With SOGGA, we obtain for orthorhombic NbZn6Zr in Amm2 (remark: doubtful: it includes the strain energy of another functional's geometry) an enthalpy of formation of -0.21 eV atom⁻¹.

With rVV10, we obtain for triclinic C24H16F4I2N2 in P-1 ([010] axis strained uniaxially by -1.2%) (remark: doubtful: the cells may differ in a second way, such as a distortion that only some of them made, so their differences needn't come from the stated change) an effective mass of electrons of 4.10 mₑ.

Calculations on Ca2WSeO8 in P2/c (+1.5% uniaxial strain along [100]) with r²SCAN yield a hole effective mass (harmonic mean over directions) of 2.349 mₑ, a strain energy per atom of 0.797 meV per atom and a uniaxial stress (+ tensile, − compressive) of 1.540 GPa.

With r²SCAN, we obtain for tetragonal C3Ta2Zr in I4/mmm ([100] axis strained uniaxially by +1.2%) a lattice constant c of 13.58 Å, a ρ_calc of 11.49 g/cc, a mean nearest-neighbour distance of 2.236 Å, a smallest first-neighbour distance of tantalum of 2.218 Å, a first-shell Ta bond distance (max.) of 2.282 Å and a strain averaged over the two transverse directions of -0.277 %.

Calculations on monoclinic AlCdGaS2Te2 in C2 with PET-OMat-S (machine-learned potential) yield an enthalpy of formation of -0.61 eV atom⁻¹.

With PBEsol, we obtain for rock-salt RbF in Fm-3m (+2% uniaxial strain along [110], other dimensions held) a strain energy per atom of 1.259 meV per atom and a uniaxial stress (+ tensile, − compressive) of 0.883 GPa.

With r²SCAN, we obtain for orthorhombic BaCa2Sn in Cmcm an enthalpy of formation of -0.55 eV atom⁻¹.

Calculations on rhombohedral NiO3Zr in R-3 with HSE06 yield a V/N of 11.4 Å3/atom.

Calculations on tetragonal GeSU in I4/mmm with HSE06 (remark: doubtful; without LO-TO splitting) yield a highest optical phonon frequency at Γ of 271 cm-1.

Calculations on monoclinic Ag4Sn in C2/m (+3.6% isotropic strain within the (100) plane) with GAM yield a V/N of 20.2 Å3/atom.

Calculations on tetragonal niobium subnitride (Nb2N) in I41/amd with PBEsol yield an enthalpy of formation of -1.00 eV atom⁻¹. Measurements on Nb2N (phase not stated) find a formation enthalpy of -252.7 kJ/mol (298 K).

Calculations on manganese aluminium boride MAB phase (up-up-down spin configuration) with r²SCAN (remark: doubtful: it includes the strain energy of another functional's geometry) yield an energy relative to the ferromagnetically initialized state of -21.76 meV per Mn atom.

Calculations on a sheet of ScGeBiTe4 (+1.5% biaxial strain in its plane) with HSE06 yield a mean nearest-neighbour distance of 2.967 Å, a z_max − z_min of the atomic positions of 10.47 Å, a smallest first-neighbour distance of scandium of 2.862 Å and a first-shell Sc bond distance (max.) of 3.114 Å.

With rev-vdW-DF2, we obtain for PdPtSe2O6 in P-1 (-1% uniaxial strain along [001]) a hole effective mass (harmonic mean over directions) of 2.180 mₑ, a strain energy per atom of 0.131 meV per atom and a uniaxial stress (+ tensile, − compressive) of -0.248 GPa.

With LDA, we obtain for triclinic C26H8I2F14N2O4 in P-1 an enthalpy of formation of -0.75 eV atom⁻¹.

With EV93, we obtain for trigonal Pt2S3Se3Sn in P3m1 (-0.8% isotropic strain within the (0001) plane) (remark: doubtful) an effective mass of electrons of 0.53 mₑ.

Calculations on hexagonal aluminium diboride (AlB2) in P6/mmm ([11-20] axis strained uniaxially by +2%) with r2SCAN+rVV10 yield a V/N of 8.6 Å3/atom.

With PBEsol, we obtain for Mn3GeSn2 in P6/mmm (spins ferromagnetic) a net magnetic moment μ of 1.06 μB/atom.

Calculations on trigonal Al3SSe2 in P3m1 (lattice parameters set to Ga3Se2S values) with PET-OMat-S+D3(BJ) (machine-learned potential) yield a C44 of 12.87 GPa and a Hill-averaged Poisson ratio of 0.227.

With MACE-MPA-0+D3(BJ) (machine-learned potential), we obtain for β-As2Te3 in R-3m (+1.6% uniaxial strain along [0001]) a V/N of 26.9 Å3/atom. In the lab, unstrained As2Te3 (C2/m) shows a volume of 28.35 Å³/atom (300 K, diffraction).

With PBEsol+DMFT, we obtain for tetragonal CoNi3 in P4/nmm a theoretical bandgap of 0.00 eV.

With PBEsol, we obtain for rhombohedral CSbSc6 in R-3 (lattice parameters set to Ti6CSb values) a density of states within about 0.2 eV of the Fermi energy of 0.863 states/eV per atom.

Calculations on trigonal AgCsF6Ge in P312 with MN15-L yield a theoretical minimum direct band gap of 2.265 eV.

With SCAN+rVV10, we obtain for orthorhombic BLuPRu2 in Cmcm a density of states within about 0.2 eV of the Fermi energy of 0.413 states/eV per atom.